Simulation summary

Compound & Symmetry & Case & Functional & Remark & Result & measured \\
\hline
Co3 Cr2 Sn2 & R3m, #160 & - & DFT (PBEsol) & - & formation energy 0.08 eV atom⁻¹ & - \\
In1 Pd2 Ta1 & P4/mmm, #123 & constrained to the ZrPd₂In lattice & DFT (PBEsol) & - & stiffness matrix element C44 29.38 GPa & - \\
S8 Ta2 Ti1 V1 & P2/m, #10 & constrained to the HfTa₂VS₈ lattice & r²SCAN+D3(BJ) & - & mean nearest-neighbour distance 2.443 Å; average Ti-site bond length (6 nearest neighbors) 2.447 Å & - \\
La2FeCoO6 & R-3 & - & HSE06 hybrid DFT & - & largest local magnetic moment (spin contribution) 4.131 μB; median photon energy hν for optical transitions 8.348 eV & - \\
Cu7 Ni1 & Fm3̄m, #225 & - & BEEF-vdW & doubtful: it includes the strain energy of another functional's geometry & formation energy 0.03 eV atom⁻¹ & - \\
Al1 Fe14 Mn1 & Cmmm, #65 & +0.5% strain applied along the [001] axis & DFT (PBEsol) & - & volume per atom 11.0 Å3/atom & - \\
Mo4 Ta1 W4 & I4/mmm, #139 & - & optB88-vdW & doubtful: it includes the strain energy of another functional's geometry & formation energy -0.07 eV atom⁻¹ & - \\
Au1 Bi2 Zr6 & P6̄2m, #189 & - & LAK & doubtful: it includes the strain energy of another functional's geometry & formation energy -0.34 eV atom⁻¹ & - \\
Ga2Al2N3Sb & Cm & - & PET-OMAD-S (machine-learned potential) & - & formation energy -0.43 eV atom⁻¹ & - \\
Ba2 Cd1 Pb7 & P4̄m2, #115 & - & rVV10 & doubtful: it includes the strain energy of another functional's geometry & formation energy -0.24 eV atom⁻¹ & - \\
C₄H₈N₁₀O₈ & P1̄, #2 & - & SevenNet-0+D3(BJ) (machine-learned potential) & - & softest optical mode frequency at q = 0 (negative if unstable) 47.82 cm^-1 & - \\
C₁₈H₁₆O₄S₂ & P2₁/c, #14 & - & M11 & - & calculated band gap Eg 8.14 eV & - \\
Au1 Ni3 Sb1 Sn2 & Cm, #8 & (001) in-plane biaxial strain of +2% & HSE06 hybrid DFT & - & electronic density of states near the Fermi level (within about 0.2 eV) 0.343 states/eV per atom & - \\
NbIr & P4/mmm & +1% uniaxial strain along [001] & r2SCAN meta-GGA & - & volume per atom 15.9 Å3/atom & unstrained NbIr (P4/mmm): volume 15.67 Å³/atom (diffraction) \\
Ag1 Au1 Ba4 N2 Rh2 & P4/mmm, #123 & P4/mmm chemical order, 100% hetero-pairs & r²SCAN+SOC & - & electronic density of states near the Fermi level (within about 0.4 eV) 0.407 states/eV per atom & - \\
Zr4Pt2NiPd & Pm & +1.6% biaxial strain in the (001) plane, other dimensions held & r²SCAN+rVV10 & - & electronic density of states near the Fermi level (within about 0.2 eV) 0.725 states/eV per atom & - \\